{"formula": "BaTa6O16", "sg": "Amm2", "case": "S substituting for O (site 4 of 10), 1 in 32", "xc": "HSE06", "lattice parameter a [Å]": 3.870, "lattice parameter b [Å]": 10.57, "c-axis lattice parameter [Å]": 15.21, "average nearest-neighbor distance at the 2-coordinate dopant site [Å]": 2.353, "atomic volume change ΔΩ/Ω0 [%]": 3.399}
{"formula": "delta-Al3Pd2", "sg": "No. 164", "case": "substitutional Mg impurity at the Al site (6-fold site), on 1 of 27 sublattice sites", "xc": "r2SCAN", "lattice parameter a [Å]": 4.227, "c-axis lattice parameter [Å]": 5.162, "average nearest-neighbor distance at the 6-coordinate dopant site [Å]": 2.628, "atomic volume change ΔΩ/Ω0 [%]": 0.472}
{"formula": "ZrVO4F", "sg": "C2/m", "xc": "HSE06", "lattice parameter a [Å]": 9.004, "lattice parameter b [Å]": 6.769, "c-axis lattice parameter [Å]": 6.497, "mass per unit volume [g/cm3]": 3.985, "average nearest-neighbour interatomic distance [Å]": 1.800, "lattice parameter β (conventional cell) [deg]": 108.6}
{"formula": "Co5Fe9Mn2", "sg": "No. 123", "xc": "r2SCAN", "lattice parameter a [Å]": 5.730, "c-axis lattice parameter [Å]": 5.701}
{"formula": "Cd2SeTe", "sg": "Cm", "case": "In substituting for Cd (site 3 of 4), 1 in 16", "xc": "r2SCAN", "lattice parameter a [Å]": 16.63, "lattice parameter b [Å]": 4.534, "c-axis lattice parameter [Å]": 7.756, "average nearest-neighbor distance at the 4-coordinate dopant site [Å]": 2.809, "atomic volume change ΔΩ/Ω0 [%]": 0.974}
{"formula": "Al4Pt3IrCa2", "sg": "No. 115", "xc": "r2SCAN", "lattice parameter a [Å]": 4.233, "c-axis lattice parameter [Å]": 10.28}
{"formula": "Fe13Ge3", "sg": "No. 221", "case": "substitutional Ag impurity at the Fe site (site 2 of 4), on 1 of 26 sublattice sites", "xc": "r2SCAN", "lattice parameter a [Å]": 5.801, "average nearest-neighbor distance at the 8-coordinate dopant site [Å]": 2.568, "atomic volume change ΔΩ/Ω0 [%]": 1.673}
{"formula": "BaMgAuGa2", "sg": "Imm2", "xc": "r2SCAN", "lattice parameter a [Å]": 4.457, "lattice parameter b [Å]": 4.627, "c-axis lattice parameter [Å]": 11.47, "mass per unit volume [g/cm3]": 6.994, "average nearest-neighbour interatomic distance [Å]": 2.852, "shortest nearest-neighbor distance [Å]": 2.692}
{"formula": "wadsleyite (magnesium orthosilicate)", "experiment": "a = 5.694, b = 11.46, c = 8.256 Å (diffraction, on the paper's own axes)", "xc": "HSE06", "lattice parameter a [Å]": 5.698, "lattice parameter b [Å]": 11.43, "c-axis lattice parameter [Å]": 8.258}
{"formula": "Y2Ir4CuP3", "sg": "P-4m2", "xc": "r2SCAN", "lattice parameter a [Å]": 4.042, "c-axis lattice parameter [Å]": 9.799}
{"formula": "RhTiAs", "sg": "No. 62", "case": "substitutional Zr impurity at the Ti site, x_Zr = 12.5%", "xc": "r2SCAN", "lattice parameter a [Å]": 6.403, "lattice parameter b [Å]": 3.827, "c-axis lattice parameter [Å]": 7.417, "average nearest-neighbor distance at the 15-coordinate dopant site [Å]": 3.002, "atomic volume change ΔΩ/Ω0 [%]": 1.396}
{"formula": "AgTaS3", "sg": "Cmcm", "case": "Mg substituting for Ag, 1 in 6", "xc": "r2SCAN", "lattice parameter a [Å]": 3.371, "lattice parameter b [Å]": 13.96, "c-axis lattice parameter [Å]": 7.841, "average nearest-neighbor distance at the 2-coordinate dopant site [Å]": 2.441, "atomic volume change ΔΩ/Ω0 [%]": -0.935}
{"formula": "Sc3Pd2Cu", "sg": "P4/mmm", "xc": "r2SCAN", "lattice parameter a [Å]": 3.288, "c-axis lattice parameter [Å]": 9.755, "mass per unit volume [g/cm3]": 6.476, "average nearest-neighbour interatomic distance [Å]": 2.827, "shortest nearest-neighbor distance [Å]": 2.815}
{"formula": "SnMg6O8", "sg": "No. 225", "xc": "HSE06", "lattice parameter a [Å]": 8.532}
{"formula": "RhIrMoW", "sg": "No. 47", "case": "substitutional Au impurity at the Rh site, on 1 of 8 sublattice sites", "xc": "r2SCAN", "lattice parameter a [Å]": 3.874, "lattice parameter b [Å]": 3.888, "c-axis lattice parameter [Å]": 3.922, "average nearest-neighbor distance at the 12-coordinate dopant site [Å]": 2.787, "atomic volume change ΔΩ/Ω0 [%]": 0.583}
{"formula": "GaSc6N7", "sg": "No. 12", "case": "substitutional C impurity at the N site (site 4 of 4), on 1 of 21 sublattice sites", "xc": "r2SCAN", "lattice parameter a [Å]": 10.45, "lattice parameter b [Å]": 3.165, "c-axis lattice parameter [Å]": 9.517, "average nearest-neighbor distance at the 6-coordinate dopant site [Å]": 2.265, "atomic volume change ΔΩ/Ω0 [%]": 0.594}
{"formula": "LaAlTe2", "sg": "Pm", "xc": "r2SCAN", "lattice parameter a [Å]": 4.519, "lattice parameter b [Å]": 4.423, "c-axis lattice parameter [Å]": 6.360}
{"formula": "ordered Sn0.3125Ge0.375Si0.3125", "sg": "No. 1", "case": "substitutional Al impurity at the Ge site (site 5 of 6), on 1 of 12 sublattice sites", "xc": "r2SCAN", "lattice parameter a [Å]": 4.113, "lattice parameter b [Å]": 7.234, "c-axis lattice parameter [Å]": 14.30, "average nearest-neighbor distance at the 4-coordinate dopant site [Å]": 2.527, "atomic volume change ΔΩ/Ω0 [%]": 0.195}
{"formula": "ordered Hg0.2Zn0.8Te", "sg": "No. 119", "case": "substitutional S impurity at the Te site (site 1 of 3), on 1 of 25 sublattice sites", "xc": "r2SCAN", "lattice parameter a [Å]": 4.354, "c-axis lattice parameter [Å]": 31.04, "average nearest-neighbor distance at the 4-coordinate dopant site [Å]": 2.408, "atomic volume change ΔΩ/Ω0 [%]": -1.413}
{"formula": "AgPd2Mg7", "sg": "No. 156", "xc": "r2SCAN", "lattice parameter a [Å]": 4.620, "c-axis lattice parameter [Å]": 10.92, "mass per unit volume [g/cm3]": 4.038, "average nearest-neighbour interatomic distance [Å]": 2.692, "shortest nearest-neighbor distance [Å]": 2.561}
{"formula": "In4PdPt2", "sg": "No. 166", "xc": "r2SCAN", "lattice parameter a [Å]": 4.214, "c-axis lattice parameter [Å]": 28.85, "mass per unit volume [g/cm3]": 10.73, "average nearest-neighbour interatomic distance [Å]": 2.733, "shortest nearest-neighbor distance [Å]": 2.689}
{"formula": "MoTiW2S8", "sg": "No. 156", "case": "substitutional Sb impurity at the Mo site, on 1 of 4 sublattice sites", "xc": "r2SCAN+D3(BJ)", "lattice parameter a [Å]": 3.240, "c-axis lattice parameter [Å]": 24.46, "average nearest-neighbor distance at the 6-coordinate dopant site [Å]": 2.517, "atomic volume change ΔΩ/Ω0 [%]": 1.941}
{"formula": "InAuNi4", "sg": "No. 216", "case": "substitutional Hg impurity at the Au site, on 1 of 4 sublattice sites", "xc": "r2SCAN", "remark": "not the ground state; doubtful", "lattice parameter a [Å]": 6.803, "average nearest-neighbor distance at the 16-coordinate dopant site [Å]": 2.865, "atomic volume change ΔΩ/Ω0 [%]": 0.957}
{"formula": "InMnTi2", "sg": "No. 123", "case": "substitutional Tl impurity at the In site, on 1 of 8 sublattice sites", "xc": "r2SCAN", "lattice parameter a [Å]": 3.071, "c-axis lattice parameter [Å]": 6.770, "average nearest-neighbor distance at the 12-coordinate dopant site [Å]": 3.001, "atomic volume change ΔΩ/Ω0 [%]": 0.273}